{"formula": "Tl2SiF6", "sg": "Fm-3m", "xc": "DFT-PBEsol", "volume [Å³ per atom]": 16.5}
{"formula": "B1 NbC", "xc": "AM05", "volume [Å³ per atom]": 10.9, "experiment": "volume = 11.16 Å³/atom (diffraction)"}
{"formula": "Ta2O5", "sg": "Pmm2", "case": "+1.6% biaxial strain in the (001) plane", "xc": "DFT (LDA)", "volume [Å³ per atom]": 12.4, "experiment": "unstrained Ta2O5 (Pmmm): volume = 12.73 Å³/atom (diffraction)"}
{"formula": "bct Sn", "sg": "I4/mmm", "case": "started as I4/mmm", "xc": "MACE-MPA-0 (machine-learned potential)", "volume [Å³ per atom]": 27.4, "experiment": "volume = 29.51 Å³/atom (diffraction)"}
{"formula": "ordered Ti0.25Zr0.75O2", "sg": "I4/mmm", "case": "at 4 GPa", "xc": "rigid-ion Morse (force field)", "volume [Å³ per atom]": 10.6}
{"formula": "SbS2", "sg": "C2/c", "xc": "DFT-PBE", "volume [Å³ per atom]": 25.4}
{"formula": "Cu3NbSe2S2", "sg": "Cmm2", "case": "-1% biaxial strain in the (001) plane", "xc": "DFT-PBE", "volume [Å³ per atom]": 22.0}
{"formula": "BaCdBiF", "sg": "P4/nmm", "xc": "PET-MAD-S 1.6 (machine-learned potential)", "volume [Å³ per atom]": 27.0}
{"formula": "MgP2W2O10", "sg": "P1", "xc": "PET-OMat-S (machine-learned potential)", "volume [Å³ per atom]": 13.1}
{"formula": "Mg3ZnO4", "sg": "Imm2", "case": "-2% uniaxial strain along [100]", "xc": "DFT-PBE", "volume [Å³ per atom]": 11.4}
{"formula": "Ta2WCN2", "sg": "Pm", "case": "+2.4% uniaxial strain along [001]", "xc": "DFT-PBEsol", "volume [Å³ per atom]": 11.3}
{"formula": "cubic SrTiO3", "sg": "Pm-3m", "case": "at 4.5 GPa", "xc": "DFT-r2SCAN", "volume [Å³ per atom]": 11.7, "experiment": "SrTiO3 (Pm-3m) at ambient pressure: volume = 11.91 Å³/atom (diffraction)"}